First-principles data

Calculations on Y5Ir3 (space group P4/ncc, No. 130) with r²SCAN yield a computed band gap of 0.00 eV. Calculations on ordered Sr0.125Ca0.875ZnO2 (space group Cm, No. 8) with r²SCANh yield a computed band gap of 3.58 eV. Calculations on Sr5Ge2N6 (space group C2/c, No. 15) with HSE yield a computed band gap of 2.54 eV. With HSE, we obtain for SiAsN3 (space group P2_1, No. 4) a computed band gap of 4.82 eV. With HSE, we obtain for BaErCuS3 (space group Cmcm, No. 63) (remark: 4f levels left out) a computed band gap of 2.12 eV. With DD-r²SCANH with spin-orbit coupling, we obtain for Cu2ZnIn2S5 (space group Cm, No. 8) a computed band gap of 1.14 eV. With evGW0, we obtain for ordered LiMg0.5Cd0.5P (space group P-4m2, No. 115) a computed band gap of 2.45 eV. Calculations on MnFe6Ga6 (space group Immm, No. 71) with r²SCAN yield a computed band gap of 0.00 eV. Calculations on zircon-type yttrium arsenate with HSE yield a computed band gap of 6.10 eV. With r²SCAN+rVV10, we obtain for K2GeSe3 (space group P-1, No. 2) a computed band gap of 2.03 eV. Calculations on FeGaGe (space group Fmmm, No. 69) with r²SCAN yield a computed band gap of 0.00 eV. Calculations on Rh2Sb (space group Pnma, No. 62) with r²SCAN yield a computed band gap of 0.00 eV. With HSE, we obtain for silicocarnotite-type Ca3Y2Si3O12 a computed band gap of 6.46 eV. Calculations on LiUNbO6 (space group P2_1/c, No. 14) with HSE yield a computed band gap of 3.74 eV. With G0W0 with spin-orbit coupling, we obtain for Sn3WO6 (space group C2/c) a computed band gap of 3.19 eV. With HSE, we obtain for calcium zirconate (space group R3c, No. 161) a computed band gap of 6.09 eV. With r²SCAN, we obtain for RbMg3Al8 (space group P3m1, No. 156) a computed band gap of 0.00 eV. With HSE, we obtain for La11ScIn20O48 (space group F222, No. 22) a computed band gap of 3.63 eV. Calculations on Ag16Sn7WSe16S8 (space group Pm, No. 6) with HSE yield a computed band gap of 0.52 eV. With r²SCAN, we obtain for W15IrC16 (space group Fmm2, No. 42) a computed band gap of 0.00 eV. Calculations on zinc-blende ZnS (space group F-43m, No. 216) with G0W0 with spin-orbit coupling yield a computed band gap of 3.71 eV. When it is measured, the band gap is 3.6 eV (sphalerite, at Γ). Calculations on AgCd2GaS4 (space group Pmn2_1, No. 31) with HSE yield a computed band gap of 2.22 eV. In the lab, it shows a band gap of 2.28 eV (single crystal, 297 K, optical absorption edge). Calculations on Lu2ZrO5 (space group P1) with G0W0 with spin-orbit coupling yield a computed band gap of 5.33 eV. With HSE, we obtain for ZrTi2N4 (space group Cmcm, No. 63) a computed band gap of 0.00 eV.